crystal & symmetry & theory & unit-cell parameter a [Å] & c-axis lattice parameter [Å] & crystal density [g/cm³] & mean nearest-neighbour (NN) spacing [Å] & minimum atomic pair distance r_min [Å] & expt. \\
\hline
D022 VNi3 & I4/mmm & PBEsol & 3.480 & 7.110 & 8.758 & 2.460 & 2.460 & a = 3.543, c = 7.221 Å \\